{"formula": "Ba2In2O5", "sg": "P21/c, no. 14", "xc": "r²SCAN", "average volume per atom [A^3/atom]": 23, "lab value": "Ba2In2O5 (Ima2): volume 16.97 Å³/atom (diffraction)"}
{"formula": "ZnGaSnBi3", "sg": "Imm2", "xc": "r²SCAN+rVV10", "shear modulus [GPa]": 19, "elastic modulus (E) [GPa]": 50}
{"formula": "CdTe2Zn(102) slab", "sg": "I-42d, no. 122", "xc": "the study of adsorption in HSE06 (starting from r²SCAN's structures)", "H adsorption energy (HSE06) [eV]": 1.71}
{"formula": "Ag2Se3Te(11-2) slab", "sg": "Cc, no. 9", "xc": "r²SCAN+rVV10", "surface energy σ [J/m2]": 0.5}